When Cr2 Na2 Np1 S6 (space group C2/m) is calculated with r2SCAN, the shear modulus is 27.3 GPa, the Young's modulus is 68.1 GPa, the Poisson ratio is 0.25, the density is 4.15 g/cm³, the hydrostatic bulk modulus is 42.2 GPa and the universal anisotropy index is 1.1. We ran r2SCAN on Pt1 Ta1 Zr2 (space group P4/mmm) and found that its shear modulus is 36.2 GPa, its Young's modulus is 101 GPa, its Poisson ratio is 0.39, its density is 12 g/cm³, its hydrostatic bulk modulus is 157 GPa and its universal anisotropy index is 7.5. We ran r2SCAN on Ag2 In2 Mg1 Sr1 (space group P-3m1) and found that its shear modulus is 23.4 GPa, its Young's modulus is 60.6 GPa, its Poisson ratio is 0.30, its density is 6.18 g/cm³, its hydrostatic bulk modulus is 47.1 GPa and its universal anisotropy index is 0.71. When Nb1 Pd7 Sb2 (space group I4/mmm) is calculated with r2SCAN, the shear modulus is 42.2 GPa, the Young's modulus is 116 GPa, the Poisson ratio is 0.37, the density is 10.2 g/cm³, the hydrostatic bulk modulus is 151 GPa and the universal anisotropy index is 2.1. We ran r2SCAN on CaPt7Sb2P2 (space group I4/mmm) and found that its shear modulus is 50.3 GPa, its Young's modulus is 135 GPa, its Poisson ratio is 0.34, its density is 12.5 g/cm³, its hydrostatic bulk modulus is 143 GPa and its universal anisotropy index is 1.1. We ran r2SCAN on As2 Cr1 Zr6 (space group P-62m) and found that its shear modulus is 61.4 GPa, its Young's modulus is 155 GPa, its Poisson ratio is 0.26, its density is 6.91 g/cm³, its hydrostatic bulk modulus is 106 GPa and its universal anisotropy index is 0.28. When C2 N1 S2 Sc6 (space group C2/m) is calculated with r2SCAN, the shear modulus is 88.0 GPa, the Young's modulus is 212 GPa, the Poisson ratio is 0.21, the density is 3.57 g/cm³, the hydrostatic bulk modulus is 120 GPa and the universal anisotropy index is 0.08. When CrNbO4 (chromium niobate) (space group C2/m) is calculated with r2SCAN+U, the shear modulus is 72.9 GPa, the Young's modulus is 192 GPa, the Poisson ratio is 0.32, the density is 4.62 g/cm³, the hydrostatic bulk modulus is 178 GPa and the universal anisotropy index is 1.1. In the lab, CrNbO4 (alloy, P42/mnm) shows a bulk modulus of 180 GPa. In the lab, CrNbO4 (alloy, P42/mnm) shows a shear modulus of 100 GPa and a Young's modulus of 253 GPa.